compound; space group; system; functional; remark; calculated VBM–CBM gap [eV]; measured
tetragonal Sc2TaVO8; I-4, #82; -; PBE0; -; 4.8; -
SnGeSb4Te8; P2/m; -; HSE06@PBE; doubtful: the step to a band edge, which was taken from another method's bands, may not hold here; 0.4; -
tetragonal BaTiO3; -; at 2 gigapascals; GW (G0W0 from PBE); -; 3.3; BaTiO3 (tetragonal, P4mm) at ambient pressure: band gap 3.2 eV (approximate)
orthorhombic MgSiN2; -; -; HSE06+D3(BJ); -; 5.7; band gap 5.6 eV (X-ray emission and absorption)
orthorhombic Hf2TiO6; Immm, #71; at the lattice parameters of Hf2ZrO6; HSE06; -; 3.0; -
trigonal Pb3Ge2Si; P3m1, #156; at 1.5 gigapascals; PBE; -; 0.0; -
cubic InAlP2; F-43m, #216; -; mBJ; -; 2.0; Al0.5In0.5P (alloy, F-43m): smallest direct gap 2.61 eV (film, 6e+17 carriers per cm³, p-type cladding layer in laser structure, photoreflectance)
CdZnO2; P3m1; -1.5% biaxial strain in the (0001) plane; HSE06; -; 1.4; -
orthorhombic In3GaP4; Pmm2, #25; +3% isotropic strain within the (001) plane; PBEsol; -; 0.5; In0.75Ga0.25P (P63mc): band gap 1.6 eV (nanostructure, 10 K, photoluminescence assigned to band-to-band emission)
orthorhombic Pb3S2Se; Cmmm, #65; -; HSE06@PBE; doubtful: the cells may differ in a second way, such as a distortion that only some of them made, so their differences needn't come from the stated change; 0.7; -
vacancy-ordered double perovskite Cs2SnCl6; Fm-3m, #225; -; optB88-vdW; -; 2.6; band gap 3.9 eV (vacancy-ordered double perovskite)
monoclinic HgZn5Te6; Cm, #8; -1% isotropic strain within the (100) plane; LDA; -; 0.8; -
tetragonal AlPS4; P-42c, #112; biaxially strained by +2.4% in the (001) plane, cell otherwise fixed; HSE06; -; 3.7; -
orthorhombic CdSTe4; Pmn2_1, #31; -; PBE; -; 0.0; -
trigonal Al4Te2SeS; P3m1, #156; -; HSE06@PBE; -; 1.5; -
hexagonal WSeTe; P-6m2, #187; -; LDA+SOC; -; 0.4; -
orthorhombic InAl5Sb6; C222, #21; uniaxial [100] strain of +3.6%; PBE; -; 1.0; -
2H-WSe2; P6_3/mmc, #194; -; PBE0@PBE; -; 2.0; band gap 1.35 eV (295 K, optical absorption and photoresponse)
t-HfO2; -; -; HSE06@PBE; -; 6.4; HfO2 (phase not stated): band gap 5.8 eV (approximate)
In5AlSb6; P3m1; -; PBEsol; -; 0.0; -
trigonal HgTlAsCl; P3m1, #156; at 2 gigapascals; rev-vdW-DF2; -; 0.0; -
GaAl2As3; P3m1; -; HSE06@PBE; -; 1.6; -
BiFeAl2O6; R3; -; PBEsol; not the ground state; 0.7; -
orthorhombic YSc2N3; Immm, #71; at 8 gigapascals; r²SCAN; -; 0.3; -